Computed values

compound & symmetry & system & functional & remark & result & measured \\
\hline
rocksalt SrS & Fm-3m, No. 225 & - & HSE06@PBE & - & calculated smallest direct gap 3.996 eV & smallest direct gap 4.83 eV (NaCl structure, 2 K, at X) \\
Mg2Si & Fm-3m, No. 225 & uniaxially strained by +1% along [111] & RPBE & - & calculated smallest direct gap 1.744 eV & unstrained Mg2Si (Fm-3m): smallest direct gap 2.17 eV (roughly, at 77 K, by reflectivity) \\
Li2CaGeO4 & I-42m, No. 121 & - & PBE & - & volume 11.4 Å³/atom & volume 10.89 Å³/atom (diffraction) \\
GaBP2 & P3m1, No. 156 & - & LDA (VWN) & doubtful: the gap is so narrow that the bands may be inverted & mean electron effective mass 0.32 m_e & - \\